Simulation summary

Within HSE06, SrAgSi3 (space group #107) (remark: without LO-TO splitting) is found to have a highest Γ-point phonon frequency of 358 cm-1.
Within HISS, Sr2Mg3O5 (space group #71) (remark: without LO-TO splitting) is found to have a highest Γ-point phonon frequency of 626 cm-1.
Within MACE-MPA-0 (machine-learned potential), TiAuZn (space group P63/mmc) (remark: without LO-TO splitting) is found to have a highest Γ-point phonon frequency of 227 cm-1.
TiPtSi (space group #216) (at 6 GPa) was studied in r²SCAN (remark: without LO-TO splitting), where its highest Γ-point phonon frequency equals 312 cm-1.
Within PET-OMat-S (machine-learned potential), NbPtSi2 (space group #129) (constrained to the NbNiSi2 lattice) (remark: without LO-TO splitting) is found to have a highest Γ-point phonon frequency of 377 cm-1.
trigonal silver fulminate (AgNCO) (space group #148) was studied in r²SCAN (remark: without LO-TO splitting), where its highest Γ-point phonon frequency equals 2175 cm-1.
Within MACE-MPA-0 (machine-learned potential), VIrCo (space group P63/mmc) (+0.75% biaxial strain in the (0001) plane) (remark: without LO-TO splitting) is found to have a highest Γ-point phonon frequency of 210 cm-1.
L10 NiFe (space group #123) (biaxial ε_∥ = +1.5%, (110) plane) was studied in HSE06 (remark: doubtful: it relaxed to a cell whose proportions differ from the given one's by over 8%; without LO-TO splitting), where its highest Γ-point phonon frequency equals 249 cm-1.
cubic diamond (carbon) (shear strain of +1.12% between the [001] and [110] directions) was studied in HISS (remark: without LO-TO splitting), where its highest Γ-point phonon frequency equals 1445 cm-1. In experiments on unstrained C (diamond, Fd-3m), the highest zone-centre phonon is 1332 cm⁻¹ (single crystal, Raman).
V6WMo (space group Amm2) was studied in PBEsol (remark: without LO-TO splitting), where its highest Γ-point phonon frequency equals 291 cm-1.
BeZn3Te4 (space group #115) (biaxial ε_∥ = -1.2%, (100) plane) was studied in PBEsol (remark: without LO-TO splitting), where its highest Γ-point phonon frequency equals 464 cm-1.
Within HSE12, Pt2Si (space group I4/mmm) (-1.2% biaxial strain in the (100) plane) (remark: without LO-TO splitting) is found to have a highest Γ-point phonon frequency of 344 cm-1.
β-hafnium molybdate (space group #15) (uniaxially strained by +3% along [100], zero transverse strain) was studied in HSE06 (remark: without LO-TO splitting), where its highest Γ-point phonon frequency equals 1067 cm-1.
YInO3 (space group Pna21) (on the lattice of BiInO3) was studied in r²SCAN (remark: without LO-TO splitting), where its highest Γ-point phonon frequency equals 526 cm-1. Measurements on unstrained YInO3 (P63cm) find a highest zone-centre phonon of 611 cm⁻¹ (powder, 295 K, Raman).
Ga2Al3As5 (space group #8) (-1.6% [100] uniaxial strain) was studied in PBEsol (remark: without LO-TO splitting), where its highest Γ-point phonon frequency equals 368 cm-1.
BaMnRhP2 (space group #119) was studied in MACE-MPA-0 (machine-learned potential) (remark: without LO-TO splitting), where its highest Γ-point phonon frequency equals 305 cm-1.